DFT-PBEsol gives AgTlSnF6 in P312 an average ε$_{∞}$ of 2.546, a long-wavelength index of refraction (isotropic average) of 1.596 and a refractive index difference n$_{e}$ − n$_{o}$ of -0.036.

DFT-r2SCAN predicts that CaIn$_{3}$ in Pm$\bar{3}$m, no. 221 has a density of electronic states g(E) within roughly 0.2 eV on either side of the Fermi level of 0.435 states/eV per atom, a directionally averaged bare plasma frequency of 7.395 eV and a direction-averaged ρλ of 10.29 10⁻¹⁶ Ω m².

SevenNet-0 (machine-learned potential) predicts that Sc5InN6 in Pmmm has a Voigt–Reuss–Hill shear modulus of 98.22 GPa, a VRH-averaged elastic modulus E of 250.8 GPa, a polycrystalline Poisson's ratio ν (Hill average) of 0.277, a longitudinal wave velocity of the polycrystalline aggregate of 7.971 km s⁻¹, a transverse elastic wave velocity in the polycrystal of 4.429 km s⁻¹ and a Θ$_{D}$ (elastic) of 646.8 K.

DFT-r2SCAN gives perovskite potassium magnesium trifluoride in Pm$\bar{3}$m, no. 221 (+1.12% shear strain between [001] and [110]) a lowest ω$_{opt}$(Γ) (< 0 if imaginary) of 161.3 cm-1, an average κ$_{L}$ at 300 K of 7.790 W/m·K and an isotopically pure lattice thermal conductivity κ$_{pure}$ at 300 K, averaged over x, y and z of 7.862 W/m·K. As measured, unstrained KMgF3 (Pm-3m) has a thermal conductivity of 10 W/(m K) (295 K).

DFT-r2SCAN gives SrCdZn$_{2}$Sn in Imm2, no. 44 a ρ$_{calc}$ of 6.329 g/cc, a mean nearest-neighbor separation of 2.807 Å, an a of 4.434 Å, a lattice parameter b of 4.488 Å, a length of lattice vector c of 11.85 Å and an average of the 5 shortest interatomic distances from the Cd site of 2.817 Å.

PET-OMAD-S (machine-learned potential) predicts that wolframite-type magnesium tungsten oxide in P2/c, no. 13 (+2% biaxial strain in the (001) plane) has a V/N of 11.3 Å³/atom. When unstrained MgWO4 (P2/c) is measured, the volume is 10.98 Å³/atom (diffraction).

evGW0@PBEsol gives calcium metagermanate perovskite in Pnma, no. 62 (-0.75% biaxial strain in the (100) plane) a computed minimum direct band gap of 4.611 eV.

DFT-PBEsol gives Ba$_{2}$Lu$_{2}$O$_{5}$ in P4/mmm, no. 123 (+3% biaxial strain in the (001) plane, other dimensions held) a strain energy per atom of 26.06 meV/atom and a mean in-plane stress (negative in compression) of 7.727 GPa.

MS-PBEl predicts that TiAuIn$_{2}$ in P4/mmm, no. 123 has an enthalpy of formation of -0.31 eV/atom.

HSEsol gives NiAu$_{2}$In in P4/mmm, no. 123 (on the lattice of PdAu2In) a computed VBM–CBM gap of 0.00 eV.

SevenNet-0 (machine-learned potential) predicts that SrLaAg2Si2 in P-3m1 has a Voigt–Reuss–Hill shear modulus of 19.21 GPa, a VRH-averaged elastic modulus E of 51.25 GPa, a c$_{11}$ of 90.32 GPa, a c$_{12}$ of 45.17 GPa, a c$_{13}$ of 40.89 GPa and a c$_{33}$ of 51.66 GPa.

PET-OMat-S+D3(BJ) (machine-learned potential) gives BaAg$_{2}$HfSe$_{3}$S in P1, no. 1 a compression modulus of 36 GPa.

DFT-r2SCAN predicts that Hf$_{3}$GeO$_{8}$ in I$\bar{4}$2m, no. 121 has a V/N of 10.8 Å³/atom.

DFT-PBEsol predicts that AuCd2AlSe4 in I-42m has a computed VBM–CBM gap of 0.15 eV.

DFT-PBEsol gives KLiS in P$\bar{6}$m2, no. 187 (remark: doubtful) a hole effective mass (harmonic mean over directions) of 1.143 m0.

DFT (LDA) gives Sn$_{2}$As$_{2}$Te$_{5}$ in P$\bar{3}$m1, no. 164 (-1% biaxial strain in the (0001) plane) (remark: doubtful) a lowest ω$_{opt}$(Γ) (< 0 if imaginary) of 31.14 cm-1.

PET-MAD-S 1.6 (machine-learned potential) predicts that Zr$_{6}$PdSi$_{2}$ in P$\bar{6}$2m, no. 189 has a V/N of 20.1 Å³/atom.

r²SCAN+rVV10 predicts that Zn$_{2}$SeTe in R3m, no. 160 has a ρ$_{calc}$ of 4.736 g/cc, a mean nearest-neighbor separation of 2.457 Å, an a of 4.151 Å, a length of lattice vector c of 23.78 Å and an average of the 3 shortest interatomic distances from the Zn site of 2.457 Å.

DFT-PBEsol gives Zr2S in P63/mmc (-1.5% uniaxial strain along [0001]) (remark: without LO-TO splitting) a highest optical phonon frequency at Γ of 338 cm-1.

DFT-PBEsol predicts that ScAl$_{3}$O$_{6}$ in P$\bar{6}$m2, no. 187 has a c$_{13}$ of 93.88 GPa, a c$_{33}$ of 334.1 GPa, a c$_{44}$ of 92.73 GPa, a polycrystalline Poisson's ratio ν (Hill average) of 0.359, a longitudinal wave velocity of the polycrystalline aggregate of 8.784 km s⁻¹ and a transverse elastic wave velocity in the polycrystal of 4.119 km s⁻¹.

DFT-HSE06 predicts that Zr2N2Se in P63/mmc (remark: without LO-TO splitting) has a highest optical phonon frequency at Γ of 667 cm-1.

HSE12s predicts that VNi in P2$_{1}$/m, no. 11 (+1.6% uniaxial strain along [010], other dimensions held) has a lowest ω$_{opt}$(Γ) (< 0 if imaginary) of 49.50 cm-1.

PET-MAD-S 1.6 (machine-learned potential) predicts that Y$_{3}$CuPbS$_{7}$ in P6$_{3}$, no. 173 has a Voigt–Reuss–Hill shear modulus of 25.81 GPa, a VRH-averaged elastic modulus E of 68.04 GPa, a c$_{11}$ of 104.4 GPa, a c$_{12}$ of 51.56 GPa, a c$_{13}$ of 44.55 GPa and a c$_{33}$ of 78.50 GPa.

PBEsol+DMFT gives WC-type vanadium mononitride in P$\bar{6}$m2, no. 187 a largest long-lived d-shell local moment in the paramagnetic state of 0.035 μB, a largest equal-time local magnetic moment of any d shell of 1.662 μB and a m*/m$_{band}$ of 1.228.